Calculated properties

| crystal | space group | system | lab value | theory | remark | largest single-site spin moment (m_max) [Bohr magnetons] |
|---|---|---|---|---|---|---|
| weberite-type Ag2CoAlF7 | - | - | - | DFT (PBEsol) | - | 2.622 |
| Cs2NiBr5 | I4mm | (100) surface, 15.0 Å film | - | HISS | - | 1.288 |
| RbVBr3 | P6_3/mmc | - | ordered moment = 1.5 μB (hexagonal, for V, extrapolated to 0 K) | TPSS | - | 2.594 |
| Mn2ZrWO8 | Cmmm | (010) surface, 7.0 Å film | - | HSEsol | not the ground state | 3.502 |
| V2TiO5 | Cmcm | - | - | HSE12 | - | 1.641 |
| Y7RuI12 | R-3 | - | - | optB88-vdW | doubtful: the smearing may have much effect on the result | 0.000 |
| Ba2LaRuS3O3 | Fmm2 | - | - | HSE06 hybrid DFT | - | 1.698 |
| BaSrOsRhO6 | R3 | - | - | HSE06 hybrid DFT | - | 2.052 |
| CsMnF4 | P4/n | - | ordered moment = 4 μB (for Mn, 2.2 K, neutron powder diffraction) | DFT-LDA | - | 3.873 |
| Ba3Tb2O5Cl2 | I4/mmm | - | - | TASK | - | 5.825 |
| Na2UF6 | P-3 | - | - | r2SCAN-L | - | 1.986 |
| VPt2SSe5 | Cm | isolated sheet, number of layers: 2 | - | HSE06+D3(BJ) | - | 1.259 |
| Rb3CrH6 | Fm-3m | - | - | r2SCAN meta-GGA | - | 2.339 |
| Sr2IrNiO6 | I4/m | - | - | r2SCAN meta-GGA | - | 1.773 |
| Cr2Ag2SbS6 | C2/m | (010) facet, 16.1-Å-thick slab | - | LDA+U | - | 3.022 |
| ZnVO3 | Cmcm | (010) facet, 5.1-Å-thick slab | - | HSE06 hybrid DFT | - | 0.759 |
| SrCaRuCuO6 | R3 | - | - | WC | - | 0.851 |
| GeSi7 | P-4m2 | Vac(Ge)× defect, 64-atom host supercell | - | optB88-vdW | - | 0.000 |
| Ba2CuGe2O7 | P-421m | (100) surface, 4.2 Å film | - | HSE06 hybrid DFT | - | 0.706 |
| MgIn2VO6 | R3 | - | - | HSE06 hybrid DFT | - | 0.977 |
| Co2Mn3O8 | C2/m | - | - | r2SCAN meta-GGA | - | 2.637 |
| NaCdVO4 | Cmcm | Cl(O) defect (2-fold site), sublattice concentration 1/16 | - | r2SCAN meta-GGA | doubtful: differences from other cells or methods may come from unequal k-meshes, smearings or other settings | 0.712 |
| Ba3NiN2O | P4/mmm | - | - | r2SCAN+rVV10 | - | 1.075 |
| In2CrMnO6 | P1 | - | - | DFT (PBEsol) | - | 3.413 |
| CaRuO3 | R-3c | (11-20) facet, 8.2-Å-thick slab | - | HSE12 | - | 1.287 |
| Cs4RuO4 | I4/m | (001) facet, 5.9-Å-thick slab | - | BEEF-vdW | not the ground state | 1.300 |
| CuSiO3 | Pmma | - | - | MS1 | not the ground state | 0.725 |
| Cs2KCrBr6 | Fm-3m | - | - | r2SCAN meta-GGA | - | 2.948 |
| Nb2WVS8 | Pmm2 | Va(Nb)× defect (site 2 of 2), 24-atom host supercell | - | DFT (PBEsol) | - | 0.000 |
| Cr2FeGaN | P4/mmm | - | - | HSE06 hybrid DFT | - | 2.787 |
| VPt3S8 | P-3m1 | Nb(Pt) defect (site 1 of 2), sublattice concentration 1/9 | - | HSE06 hybrid DFT | - | 1.248 |
| SrMgSi | Pnma | Sc substituting for Sr, 1 in 16 | - | HSE06 hybrid DFT | - | 0.143 |